Computed values

Within vdW-DF-cx, CuInSn [P42/mmc] (remark: doubtful: it includes the strain energy of another functional's geometry) is found to have a formation enthalpy of 0.04 eV per atom. A neutral Ca-on-Bi antisite in CaIn2Bi [P4/mmm] (32-atom simulation cell, with respect to the elemental phases) was studied in r²SCAN, where its E_form equals 0.22 eV. The (100) surface of Fe4Pt4Ni [I4/mmm] (4.0 Å film) was studied in r²SCAN (remark: doubtful), where its electron spin polarization in an energy window around EF equals -61.90 %. A neutral missing N atom (next to 2 Sc and 4 Zr) in Sc3Zr5N8 [R-3m] (32-atom simulation cell, with respect to the elemental phases) was studied in HSE06 (remark: doubtful: it includes the strain energy of another functional's geometry), where its E_form equals 3.56 eV. Within r²SCAN, the L12 TaRh3 (111) surface [Pm-3m] (t_film = 13.3 Å) is found to have a density of electronic states g(E) within roughly 0.2 eV on either side of the Fermi level of 0.757 states/eV per atom. Sn2PtS4Se2 [Cm] was studied in HSE06+D3, where its lattice parameter a equals 18.89 Å, its length of lattice vector b equals 3.658 Å, its c equals 5.982 Å, its density equals 5.774 g cm⁻³, its average nearest-neighbor distance equals 2.484 Å and its angle β between the conventional lattice vectors a and c equals 90.90 deg. Within MACE-MPA-0 (machine-learned potential), CaLa2Ni4Ga2 [C2/m] is found to have a volume of 19.7 A^3/atom. The (010) surface of La2AgF8 [C2/m] (5.6 Å film) was studied in r2SCAN+SOC, where its density of electronic states g(E) within roughly 0.2 eV on either side of the Fermi level equals 0.389 states/eV per atom. Within r²SCAN, a neutral Ni-on-Zr antisite in Zr3Ni4Si2 [P31m] (27-atom cell) is found to have a density of electronic states g(E) within roughly 0.4 eV on either side of the Fermi level of 0.732 states/eV per atom. A Ru dopant on a Nb site in KNaEuNbO5 [P4/nmm] (site fraction 1/4) was studied in r²SCAN, where its net spin magnetization integrated over the cell equals 25 Bohr magnetons and its largest local spin magnetic moment μ_spin equals 6.236 Bohr magnetons. Within MACE-MPA-0 (machine-learned potential), the Ti2Nb2CN3 (110) surface [P4/mmm] (t_film = 4.3 Å) is found to have a surface energy γ of 1.52 J/m2. A two-dimensional crystal of MnSbTe [P3m1] (2 monolayers) was studied in rev-vdW-DF2+SOC (remark: doubtful), where its vacuum work function equals 4.96 eV. The (11-20) surface of ZnMoN2 [P63/mmc] (4.3 Å film) was studied in HSE06, where its electron affinity χ equals 3.89 eV. A Br dopant on a Te site in Zr6RuTe2 [P31m] (site fraction 1/6) was studied in rev-vdW-DF2 (remark: doubtful: it includes the strain energy of another functional's geometry), where its substitution energy equals 1.23 eV. Within MS1, GdGa3O6 [C2/m] is found to have a net magnetization of 0.70 μB/atom. NbWMo2Si2Ge6 [Imm2] was studied in GGA-PBEsol, where its reflectance at 589 nm equals 56.95 %, its real part of the complex refractive index at 589 nm equals 5.393, its imaginary part of the refractive index at 589 nm equals 3.040, its real part of the complex refractive index at 193 nm equals 2.048 and its imaginary part of the refractive index at 193 nm equals 3.951. Within r²SCAN, a neutral Ir-on-Ta antisite in ZrTa2Ir9 [P4/mmm] (24-atom simulation cell, with respect to the elemental phases) is found to have an E_form of 3.93 eV. Within r²SCAN, Ga6PSb2As3 [P1] is found to have a formation energy referenced to the C2 phases of Ga6PAs5 and Ga6PSb5 of 17.01 meV per atom. A two-dimensional crystal of Ta2Te3 [C2/m] (2 monolayers) was studied in r2SCAN+D3(BJ), where its density of electronic states g(E) within roughly 0.2 eV on either side of the Fermi level equals 0.349 states/eV per atom. Within GGA-PBEsol, a neutral missing Ce atom in CePd2Ge2 [I4/mmm] (25-site supercell) is found to have a net spin magnetization integrated over the cell of 2.797 Bohr magnetons and a largest local spin magnetic moment μ_spin of 0.588 Bohr magnetons. Within CAM-B3LYP, Ga3Al5As8 [Pm] is found to have a theoretical widest gap in the density of states around EF of 4.539 eV and a theoretical energy gap between occupied and unoccupied states of 4.539 eV. As measured, Y2Cu2O5 (Pna21) has a volume of 13.05 Å³/atom (diffraction). Within MACE-MPA-0 (machine-learned potential), Y2Cu2O5 [C2/m] is found to have a volume of 12.6 A^3/atom. BiSb3Te3 [C2/m] was studied in rVV10, where its lattice parameter a equals 7.689 Å, its length of lattice vector b equals 4.436 Å and its c equals 28.45 Å. Within SG4, the uranium boron carbide (100) surface [Cmcm] (t_film = 3.6 Å) is found to have a density of electronic states g(E) within roughly 0.2 eV on either side of the Fermi level of 1.690 states/eV per atom.